Computed values

## (110) full-Heusler MnRh2Sn surface, 8.8 Å film
DFT (LDA) results
theoretical E_g: 0.00 eV

## ordered Sn0.5Ge0.25Si0.25O2 (#47)
DFT-PBE results
theoretical E_g: 1.11 eV

## (001) NaSb surface (#14), 16.7 Å film
DFT-PBEsol results
theoretical E_g: 0.64 eV
lab value: bulk NaSb (P21/c): band gap 0.82 eV

## (001) wolframite-type MgWO4 surface (#13), 7.5 Å film
DFT-PBE results
theoretical E_g: 2.80 eV
lab value: bulk MgWO4 (P2/c): band gap 4.95 eV (77 K, excitation threshold of thermally stimulated luminescence)

## (100) YVO4 surface (#141), 10.7 Å film
optB86b-vdW results
theoretical E_g: 2.75 eV
lab value: bulk YVO4 (I41/amd): band gap 3.78 eV (optical absorption)

## (11-20) 9R-ZnS surface, 3.8 Å film
DFT (LDA) results
theoretical E_g: 3.14 eV
lab value: bulk ZnS (sphalerite, F-43m): band gap 3.6 eV (at Γ)

## ordered Ge0.75Si0.25O2 (#10)
DFT-PBE results
theoretical E_g: 2.09 eV

## (010) ordered Al0.5Ga0.5As surface (#8), 17.9 Å film
optB88-vdW results
theoretical E_g: 1.36 eV

## 2H-SnS2 (P-3m1), sheet, 4 layers
HSE06@PBE results
theoretical E_g: 2.19 eV
lab value: SnS2 (P-3m1): band gap 2.27 eV (monolayer)

## (100) ordered AlAs0.8Sb0.2 surface (#119), 6.1 Å film
DFT-HSE06 results
theoretical E_g: 0.39 eV

## ScAlO3 (#12)
DFT-PBE results
theoretical E_g: 4.24 eV

## (001) BaLa2ZrO6 surface (#14), 9.0 Å film
HSE06@PBE results
theoretical E_g: 3.97 eV